First-principles data

Crystal; Symmetry; Case; Method; Remark; Result; experiment
L10 VPt; -; -; optPBE-vdW; -; calculated band gap 0.0 eV; -
tetragonal CsSrBi; P4/nmm; -; PBEsol; -; bulk modulus 15 GPa; -
In5GaNAs5; Cm; at 2 GPa; LDA; -; average volume per atom 24 Å^3/atom; -
trigonal Ti2SiWC4; P3m1; -; HSE06; -; heat of formation 0.0 eV/atom; -
triclinic Ag5Cd2; P-1; fixed Ag5Zn2 cell; vdW-DF-cx; -; calculated band gap 0.0 eV; -
KNbO3; Pm-3m; +3% uniaxial strain along [001]; HSE06; -; average volume per atom 13 Å^3/atom; unstrained KNbO3 (P4mm): volume = 12.98 Å³/atom (diffraction)
PuPt; Pm-3m; -; MACE-MPA-0 (machine-learned potential); -; θD^el 122.1 K; -
orthorhombic ordered PbSe0.5Te0.5; Imma; -; HSE06; -; energy relative to the ordered P4/mmm structure -13.56 meV per atom; -
tetragonal PtPd6Hg; P4/mmm; -; PET-OMat-S (machine-learned potential); without LO-TO splitting; highest Γ-point phonon frequency 194 cm-1; -
monoclinic CuP2MoSe6; C2/m; -; r2SCAN+rVV10; -; "ρ 5.331 g/cm^3; mean nearest-neighbour (NN) spacing 2.264 Å; lattice parameter along the a axis 5.938 Å; b-axis lattice constant 11.26 Å; cell length c 13.20 Å; β (conventional cell) 101.0 deg"; -
tetragonal SrMg2Co4Si4; I-42m; under an applied pressure of 5 GPa; r2SCAN; -; "lattice parameter along the a axis 6.587 Å; cell length c 7.500 Å; ρ 4.943 g/cm^3; mean nearest-neighbour (NN) spacing 2.346 Å; mean distance between the cobalt site and the 4 closest atoms 2.253 Å"; -
monoclinic LuTaSe4; P2/c; under an applied pressure of 0.5 GPa; HSE06; -; calculated band gap 1.2 eV; -
LuZnSn; P63/mmc; -; PBEsol; -; average volume per atom 21 Å^3/atom; -
hexagonal Mn6BSi2; P-62m; ferromagnetically ordered; rMS-RPBEl; -; "DOS near EF (about ±0.2 eV) 0.551 states/eV per atom; spin polarization near the Fermi level 28.41 %; largest local magnetic moment (spin contribution) 2.848 Bohr magnetons"; -
hexagonal FeCoAl; P63/mmc; -; MACE-MPA-0 (machine-learned potential); -; heat of formation -0.2 eV/atom; -
Ga5AlP2As4; Pmm2; +1.8% shear strain between [010] and [001]; r2SCAN; -; "orientationally averaged effective hole mass (harmonic average) 0.189 m₀; E_strain 1.408 meV per atom; shear component of the stress tensor 1.145 GPa"; -
tetragonal CsRbOsO4; I-4; -; DD-r2SCANH; -; calculated minimum direct energy gap 5.147 eV; -
orthorhombic Ta4CoCu3Al4; Amm2; -; MACE-MPA-0 (machine-learned potential); -; bulk modulus 186 GPa; -
tetragonal ZrCo2Al; P4/mmm; 67% unlike-species pairs, P4/mmm ordering; HSE06; -; net magnetization 0.3 Bohr magnetons per atom; ZrCo2Al (Fm-3m): saturation moment per atom = 0.152 μB (at 4.2 or 5 K)
AgPd2Zn; Fm-3m; started as I4/mmm; HSE06; -; calculated band gap 0.0 eV; -
La2Ir3RhGe4; P-4m2; at 10 GPa; PBEsol+DMFT; -; "largest screened d-shell local moment in the paramagnetic phase 0.033 Bohr magnetons; largest equal-time local magnetic moment of any d shell 1.182 Bohr magnetons; quasiparticle mass renormalization 1.009"; -
monoclinic Tl2S5; C2/m; -; PBEsol; -; heat of formation -0.1 eV/atom; -
orthorhombic Hf4Ru3Co; Pmmm; -; PBEsol+DMFT; -; "largest screened d-shell local moment in the paramagnetic phase 0.574 Bohr magnetons; largest equal-time local magnetic moment of any d shell 1.511 Bohr magnetons; quasiparticle mass renormalization 1.521"; -
trigonal BaSrZn6In; P-3m1; 100% unlike-species pairs, P-3m1 ordering; BLYP; doubtful: it includes the strain energy of another functional's geometry; heat of formation -0.2 eV/atom; -